DFT results

[DFT-HSE06] B-Ta2O5, -1% biaxial strain in the (100) plane: calculated Eg = 4.63 eV [experimental value: unstrained Ta2O5 (phase not stated): band gap = 4.0 eV (approximate)]
[DFT (LDA)] intermetallic Ni3CuInBi (space group P3m1, trigonal): electronic density of states near the Fermi level (within about 0.2 eV) = 0.471 states/eV per atom
[PBEsol+SOC] intermetallic LuV2 (space group P6/mmm, hexagonal), on the lattice of UV2: electronic density of states near the Fermi level (within about 0.2 eV) = 1.821 states/eV per atom
[DFT-HSE06] Cs3Nb2S11 (cesium niobium sulfide) (space group C2/c, monoclinic): calculated direct gap Eg,dir = 2.425 eV
[DFT-HSE06] ordered Zn0.75Mg0.25S (space group Cmmm, orthorhombic): calculated Eg = 0.82 eV [experimental value: Zn0.75Mg0.25S (alloy, P63mc): band gap = 3.95 eV (film, 300 K, optical transmission)]
[LDA+U] Cs2FeBrF6 (space group I4/mmm, tetragonal), spins alternating (001) planes: magnetic moment per atom = 0.00 μB per atom
[DFT-PBEsol] Sr2Cu3O5 (strontium copper oxide) (space group Immm, orthorhombic): electronic density of states near the Fermi level (within about 0.2 eV) = 0.496 states/eV per atom
[DFT-r2SCAN] Sc5As4S (space group I4/mmm, tetragonal): bulk modulus K = 94 GPa
[DFT-HSE06] L21 TiRu2Si, +0.5% uniaxial strain along [110]: calculated direct gap Eg,dir = 1.211 eV
[DFT-PBEsol] Li2ZnGeSe4 (space group I-42m, tetragonal), on the lattice of Li2ZnGeS4 (remark: doubtful): hole effective mass (harmonic mean over directions) = 0.374 m₀
[r2SCAN+rVV10] Pb2CdBr6 (lead cadmium bromide) (space group P-31m, trigonal), -1% uniaxial strain along [11-20]: unit cell dimension c = 6.360 Å, ρ = 5.574 g/cm3, nearest-neighbor distance averaged over all atoms = 2.855 Å, min. Br–1NN distance = 2.802 Å, maximum distance from Br to its first-shell neighbors = 3.038 Å, average lateral strain = 0.348 %
[DFT-PBEsol] ZrRuSi (zirconium ruthenium silicide) (space group Imm2, orthorhombic): volume = 16.2 Å³ per atom [experimental value: ZrRuSi (P-62m): volume = 15.78 Å³/atom (diffraction)]
[DFT-HSE06] La3In4Ge2 (lanthanum indium germanide) (space group C2/m, monoclinic): calculated Eg = 0.00 eV
[DFT-PBEsol] MnS (manganese sulfide) (space group Fm-3m, cubic) (remark: not the ground state): volume = 15.3 Å³ per atom [experimental value: volume = 17.82 Å³/atom (diffraction)]
[HSE06+BSE] Pb3H4Br2 (space group P-3m1, trigonal): binding energy Eb of the lowest-energy direct exciton = 0.420 eV, E_opt (first bright exciton) = 2.386 eV
[DFT-r2SCAN] intermetallic Nb10Pb7 (space group P-31m, trigonal): ρ = 10.96 g/cm3, nearest-neighbor distance averaged over all atoms = 2.865 Å, a-axis lattice constant = 8.274 Å, unit cell dimension c = 6.081 Å, average distance from the Pb site to the atoms in its nearest-neighbour shell = 3.136 Å
[PET-MAD-S 1.6 (machine-learned potential)] Sb2B2P3As (space group P3m1, trigonal) (remark: without LO-TO splitting): ω_max(Γ) = 825 cm^-1
[DFT (LDA)] C2H2N6O4 (space group P21/c): calculated direct gap Eg,dir = 2.869 eV
[DFT-r2SCAN] intermetallic Ru4NiCu3Al8 (space group Amm2, orthorhombic): formation energy from the elements = -0.61 eV/atom
[DFT-PBEsol] Ru3Ge4 (space group R-3m): formation energy from the elements = -0.05 eV/atom
[CHGNet 0.3.0 (machine-learned potential)] IrCr2SbO8 (space group Cmmm, orthorhombic), -1.5% uniaxial strain along [001]: volume = 11.0 Å³ per atom
[SevenNet-0 (machine-learned potential)] CoRu7 (space group Fm-3m): volume = 13.7 Å³ per atom
[DFT-r2SCAN] TiV2Ta3Ge3 (titanium vanadium tantalum germanide) (space group Amm2, orthorhombic), +2.25% shear strain between [001] and [100]: electronic density of states near the Fermi level (within about 0.2 eV) = 0.492 states/eV per atom, electron spin polarization in an energy window around EF = 44.49 %, largest local spin magnetic moment μ_spin = 1.337 μB
[SevenNet-l3i5+D3(BJ) (machine-learned potential)] CuNCO (space group Cmcm, orthorhombic), at 8 GPa: volume = 10.7 Å³ per atom